First-principles data

Ba2AgO4 in #139
functional: DFT-r2SCAN
mean density of states in a window of roughly ±0.2 eV centred on E_F: 0.104 states/eV per atom

LiLuC2O6 in #148, uniaxial strain ∥ [0001]: +2.4%
functional: DFT-r2SCAN
average volume per atom: 10.6 Å3/atom

Heusler Co2MnGa in #225
functional: r2SCAN+rVV10
formation energy per atom: -0.27 eV atom⁻¹
measured: formation enthalpy -120 kJ/mol (powder, 298 K, high-temperature direct synthesis calorimetry)

MgHgZn2Te4 in R3m
functional: optB88-vdW
remark: doubtful: it includes the strain energy of another functional's geometry
formation energy per atom: -0.45 eV atom⁻¹

La2CuO2 in #139
functional: SevenNet-l3i5 (machine-learned potential)
Voigt–Reuss–Hill shear modulus: 16.43 GPa
polycrystalline Young's modulus (Hill): 44.85 GPa
elastic constant C11: 105.5 GPa
elastic constant C12: 56.51 GPa
elastic constant C13: 36.37 GPa
elastic constant C33: 60.44 GPa

CaMg2Sb2 in #164, under biaxial strain of +2% in the (0001) plane
functional: GLLB-SC
electron effective mass: 0.32 m0

CoInSi in #11, under biaxial strain of +3% in the (010) plane
functional: DFT-HSE06
remark: without LO-TO splitting
maximum zone-center phonon frequency (no LO-TO splitting): 415 1/cm

VMo in Pm-3m
functional: DFT-PBEsol
Debye temperature (elastic): 412.1 K